{"compound": "GaPO4", "space_group": "C2221", "experimental value": "GaPO4 (P3121): band gap 7.1 eV", "method": "M06-HF", "computed band-gap energy [eV]": 14.1}
{"compound": "ScInN2", "space_group": "P3m1", "system": "at 12 GPa", "method": "HSE06", "computed band-gap energy [eV]": 1.5}